{"compound": "L21 Au₂TiIn", "measured": "volume 17.38 Å³/atom (diffraction)", "method": "PBEsol", "V/N [Å³/atom]": 17.6}
{"compound": "Cu2BeO3", "space_group": "Cmc21", "method": "r2SCAN", "current spin polarization along the optimal direction [%]": 0.0, "largest altermagnetic band splitting [eV]": 0.00, "average altermagnetic spin splitting [eV]": 0.000, "energy gain of the most stable altermagnetic configuration over the lowest non-altermagnetic one [meV per magnetic atom]": -74.4}
{"compound": "La₂SeI₄", "space_group": "C2/m, no. 12", "method": "r²SCAN+rVV10", "ρ [g/cm3]": 5.85, "decomposition energy (negative if stable) [meV atom⁻¹]": 28, "cohesive energy Ec [eV/atom]": 4.31}
{"compound": "Na₄Li₁₁Nb₅O₂₀", "space_group": "I4̄, no. 82", "method": "HSE06", "formation enthalpy [eV/atom]": -2.41}